[PET-OMAD-S (machine-learned potential)] HfTiGa4 (No. 119), neutral Va_Ti, 24-atom host supercell, chemical potentials taken from the elemental phases: defect formation energy = 1.97 eV
[rev-vdW-DF2] WSnSe4 (No. 187), Ta_W, substitution level 1/4: lattice constant a = 3.549 Å, lattice constant c = 12.67 Å, mean distance from the doped site to its 6 nearest neighbours = 2.629 Å, change in volume per atom = -0.249 %
[PET-OMat-S (machine-learned potential)] W4Ge3Si5 (No. 38), Sn_Ge (site 2 of 3), substitution level 1/6: substitution energy = 1.14 eV
[vdW-DF-cx] AlBNSb (No. 156): density of states within about 0.2 eV of the Fermi level = 0.095 states/eV per atom
[rev-vdW-DF2] WMoSeTe3 (Pm) (remark: doubtful): mean electron mass = 0.52 electron masses
[PBE+D3(BJ)] Sr2CuO4 (I4/mmm), (001) surface, 12.1 Å film: computed band gap = 0.00 eV
[LDA] dicobalt boride (Co2B) (No. 140), (101) face, 6.4 Å thick (remark: doubtful: it includes the strain energy of another functional's geometry): surface energy = 3.40 J/m²
[r2SCAN+rVV10] Ga2Al2P3As(010) surface (No. 8), 3.9 Å thick (remark: doubtful: it includes the strain energy of another functional's geometry): surface energy = 0.84 J/m²
[optB88-vdW] beta-brass (CuZn) (No. 221), (110) face, 8.2 Å thick: work function = 4.43 eV
[GGA-PBEsol] dimanganese antimonide (Mn2Sb) (No. 129), (100) face, 7.7 Å thick (remark: not the ground state): mean distance to the nearest neighbour = 2.599 Å, distance between the film's outermost nuclei = 6.475 Å, shortest distance between two atoms = 2.575 Å
[r²SCAN] HgAlInS2Se2 (C2), Ag substituting for Hg, 1 in 5: net spin moment of the cell = 1 μB, largest spin moment on one atom = 0.175 μB
[PW91] beta-lead fluoride(111) surface, 13.8 Å thick (remark: doubtful: it includes the strain energy of another functional's geometry): surface energy = 0.20 J/m²
[r²SCAN] CoNi3Si8 (Pm-3m), neutral Ni vacancy, 24-atom cell: density of states within about 0.4 eV of the Fermi level = 0.201 states/eV per atom
[GFN1-xTB (tight binding)] silicon-II, neutral Va_Si, 32-atom host supercell, chemical potentials taken from the elemental phases: defect formation energy = 0.33 eV [experimental value: Si (Fd-3m): vacancy formation energy = 3.6 eV (error 0.2 eV)]
[PW91] W3Mo2(010) surface (No. 69), 6.7 Å thick (remark: doubtful: it includes the strain energy of another functional's geometry): surface energy = 3.13 J/m²
[PW91] Hf3VO8 (C2/m) (remark: doubtful): density of states within about 0.4 eV of the Fermi level = 0.278 states/eV per atom, spin polarisation near the Fermi level = 98.54 %
[GGA-PBEsol] CsRbSb2O6 (No. 225): energy of formation = -1.45 eV per atom
[rev-vdW-DF2] Si2CGe (I-42d), (110) surface, 7.0 Å film: work function = 4.81 eV
[HSE06@PBE] Si2CN4(100) surface (No. 41), 13.8 Å thick: ionization potential = 7.47 eV
[WC] hafnium silicon telluride (HfSiTe) (No. 129), (100) face, 5.5 Å thick: work function = 4.34 eV
[PET-OMat-S (machine-learned potential)] WIrRu2O8 (No. 10): volume = 11.1 Å³ per atom
[PET-OMat-S (machine-learned potential)] HfMn2 (No. 194): volume = 14.0 Å³ per atom [experimental value: volume = 14.79 Å³/atom (diffraction)]
[SevenNet-l3i5 (machine-learned potential)] MgIn2N2(11-20) surface (No. 166), 8.3 Å thick: surface energy = 1.00 J/m²
[GGA-PBEsol] GeSiO4 (No. 65), Ag_Si, substitution level 1/4 (remark: doubtful): net spin moment of the cell = 0.500 μB, largest spin moment on one atom = 0.177 μB